MgCdSn2O6 in R3, -2% biaxial strain in the (0001) plane by MACE-MPA-0 (machine-learned potential) -> volume 12.2 Å³ per atom
PbTi2SnO6 in P4/mmm by SevenNet-0 (machine-learned potential) -> volume 12.4 Å³ per atom
trigonal AlScYN3 in P3m1, No. 156 by GGA-PBE -> volume 11.6 Å³ per atom
simple cubic Bi in Pm-3m by vdW-DF -> volume 37.5 Å³ per atom [lab value: Bi (R-3m): volume 35.38 Å³/atom (diffraction)]
Ge3SSeTe in P3m1, -1.5% biaxial strain in the (11-20) plane by PET-OMat-S (machine-learned potential) -> volume 23.9 Å³ per atom
Mg2ZnO3 in P-3m1, +1.5% biaxial strain in the (0001) plane by rigid-ion Morse (force field) -> volume 9.6 Å³ per atom
Rb4FeSbCl12 in P4/mmm, -1% biaxial strain in the (001) plane by MACE-MPA-0 (machine-learned potential) -> volume 30.7 Å³ per atom
FePdAs2Se2 in P21, at 7.5 GPa by GGA-PBEsol -> volume 15.9 Å³ per atom
monoclinic Cu5Mn in P2/m, No. 10, +0.75% uniaxial strain along [001] by MACE-MPA-0 (machine-learned potential) -> volume 12.5 Å³ per atom
ZrNiSi2 in P4/mmm by GGA-PBE -> volume 14.6 Å³ per atom
trigonal ZnCaO2 in P3m1, No. 156, -4.5% biaxial strain in the (11-20) plane by rigid-ion Morse (force field) -> volume 14.8 Å³ per atom
CdHgS2 in P3m1 by LDA -> volume 24.4 Å³ per atom
orthorhombic dimolybdenum carbide in Pbcn, No. 60 by GGA-PBE -> volume 12.6 Å³ per atom
rhombohedral PbZnPAs in R3m, No. 160 by PET-OMat-S (machine-learned potential) -> volume 26.2 Å³ per atom
monoclinic ordered Hf0.5Ti0.5Se2 in Pc, No. 7 by GGA-PBEsol -> volume 20.9 Å³ per atom
rhombohedral bismuth ferrite in R3c, No. 161, -2% uniaxial strain along [1-100] by GGA-PBEsol -> volume 12.1 Å³ per atom [lab value: unstrained BiFeO3 (R3c): volume 12.36 Å³/atom (296 K, diffraction)]